According to PBEsol, the (010) surface plane of Sb₂SeSn₂Te₄ [No. 8] (12.2 Å thick film) has an E_surf of 0.23 J m⁻².
According to MACE-MPA-0+D3(BJ) (machine-learned potential), HfZrPbSiO8 [I-4m2] has a volume per atom of 12.6 A^3/atom.
At the LDA level, a (112̄0)-cut slab of CFO₃RbSr (approx. thickness 8 Å, S instead of the outermost O) shows an IP of 5.44 eV.
According to PBE, the (11-20) surface of HfTaSi2 [R-3m] (7.3 Å film) has a DOS within ~0.2 eV of E_F of 0.526 states/eV per atom.
According to PBEsol, the (010) surface plane of güggenite (Cu₂MgO₃) (9.5 Å thick film) has a magnetic moment of 0.11 μB per atom.
At the r2SCAN level, the (101) surface plane of intermetallic RhPb₂ [No. 140] (8.9 Å thick film) shows a DOS within ~0.2 eV of E_F of 0.565 states/eV per atom.
According to r2SCAN+D3(BJ)-ATM, Ge₂Si₂TiW [No. 22] has an enthalpy of formation of -0.24 eV per atom.
At the PBEsol level, Ce_In (site 2 of 2) in cubic In₂O₃ (1/16 substitution) shows a computed maximum bandgap in the neighbourhood of the Fermi energy of 1.236 eV and a computed electronic gap between occupied and empty levels of 0.000 eV. Experiment gives undoped In2O3 (cubic bixbyite, Ia-3) a band gap of 2.7 eV (single crystal, photoemission).
According to r2SCAN+D3(BJ)-ATM, the (112̄0) surface plane of As₄Ga₅P [No. 160] (8.1 Å thick film) has an IP of 5.30 eV.
At the LDA level, Liᵢ (q = 0) in antiperovskite BrLi₃O [No. 221] (relative to the pure elements, supercell of 40 atoms) (remark: doubtful: it includes the strain energy of another functional's geometry) shows an energy of formation of 2.87 eV.
At the PBEsol level, the (100) surface plane of costibite CoSSb [No. 31] (7.2 Å thick film) shows a WF of 4.84 eV.
According to PET-OMat-S (machine-learned potential), the (112̄0) surface plane of NiAs-type CrTe (8.3 Å thick film) has an E_surf of 0.41 J m⁻².
At the PBE level, lanthanum iridium nickel arsenide (LaIrNiAs₂) [No. 129] shows a volume per atom of 18.4 A^3/atom.
At the r2SCAN level, the (101̄0) surface plane of intermetallic PtAu [No. 166] (6.5 Å thick film) (remark: doubtful: it includes the strain energy of another functional's geometry) shows an E_surf of 1.39 J m⁻².
According to PBE, a neutral B vacancy (site 1 of 2) in MgHfB4 [Pmmm] (24-atom cell, from the pure elements) (remark: doubtful: it includes the strain energy of another functional's geometry) has an energy of formation of 2.64 eV.
According to PBEsol, the (11-20) surface of CoPtNi [P3m1] (6.5 Å film) has a magnetic moment of 1.01 μB per atom.
According to PBE, the (110) surface plane of cesium sodium indium chloride (Cs₂NaInCl₆) [No. 225] (14.8 Å thick film) (remark: doubtful: it includes the strain energy of another functional's geometry) has an E_surf of 0.17 J m⁻².
At the PBE level, the (11-20) surface of FePd [R-3m] (5.4 Å film) shows a DOS within ~0.2 eV of E_F of 0.884 states/eV per atom, a spin polarization around the Fermi energy of -67.53 % and a largest local magnetic moment (spin contribution) of 3.042 μ_B.
According to PBE, Fe_Co in titanium cobalt nickel silicide (TiCoNiSi₆) [No. 156] (1/4 substitution) has a cell parameter a of 3.689 Å, a unit-cell parameter c of 10.89 Å, a mean dopant-site bond length (CN = 8) of 2.303 Å and a change in average atomic volume of 0.119 %.
At the PET-OMAD-S+D3(BJ) (machine-learned potential) level, hexagonal SZn shows an enthalpy of formation of -0.87 eV per atom. Measurements on SZn (F-43m) find a formation enthalpy of -205.98 kJ/mol, or -1.0674 eV/atom (298 K, more stable of two crystalline forms).
At the r2SCAN+D3(BJ) level, a free-standing 2D crystal of indium gallium telluride (In₃GaTe₄) [No. 6] (2-layer) shows a conduction-band effective mass of 0.18 m_0.
At the LAK level, the (010) surface plane of GeO₄Sn [No. 65] (6.6 Å thick film) shows an EA of 6.12 eV.
According to PBE+D3(BJ), WSSe [C2/m] has a computed E_g of 0.85 eV. Experimentally, WSSe (P3m1) has an optical gap of 1.84 eV (film, 1 layer, photoluminescence band centre).
At the PBE level, a sheet of PtS2 [P-3m1] (1 layer) shows an EA of 4.54 eV.
At the PBE level, N_C (next to 3 Hf and 3 Ti) in hafnium titanium carbide (Hf₃TiC₄) [No. 166] (1/16 substitution) shows a cell parameter a of 3.239 Å, a unit-cell parameter c of 31.61 Å, a mean dopant-site bond length (CN = 6) of 2.274 Å and a change in average atomic volume of -0.385 %.
According to PBE, the (100) surface of Au3In [Pmmn] (4.7 Å film) has a DOS within ~0.2 eV of E_F of 0.381 states/eV per atom.
At the PBEsol level, V_In (q = 0) in copper zinc indium selenide (CuZn₂InSe₄) [No. 121] (32 atoms/cell) shows a mean outward relaxation of the nearest neighbours around the defect of -0.205 Å and a maximum host-atom displacement of 0.208 Å.
At the SevenNet-l3i5 (machine-learned potential) level, titanium cobalt indium nitride (TiCo₅In₂N₂) [No. 139] shows a G_H of 54.87 GPa, a Young's modulus (Voigt–Reuss–Hill average) of 151.8 GPa, a maximum zone-centre vibrational frequency of the computational cell of 642.4 cm-1, a Ti₃InN–Co₃InN mixing energy (Pm3̄m endmembers as reference) of 7.215 meV per atom, a ν_VRH of 0.384 and a longitudinal sound speed in the polycrystalline material of 5.896 km s⁻¹.
At the LDA level, the (010) surface plane of GeN₄Si₂ [No. 11] (4.5 Å thick film) (remark: doubtful: it includes the strain energy of another functional's geometry) shows an E_surf of 2.94 J m⁻².
According to HSE06, the (110) surface plane of barium telluride (Ba₂Te₃) [No. 109] (9.4 Å thick film) has an IP of 4.83 eV.
According to HSE06@PBE, the (112̄0) surface plane of w-BN (5.1 Å thick film) has an EA of 2.05 eV. Experiment gives BN (cubic, F-43m) an electron affinity of -0.3 eV.
According to PBE, Na_Zr in intermetallic Zr₂Co₂In [No. 127] (with 8.33% sodium) has a cell parameter a of 7.190 Å, a unit-cell parameter c of 3.325 Å, a mean dopant-site bond length (CN = 6) of 2.811 Å and a change in average atomic volume of 0.509 %.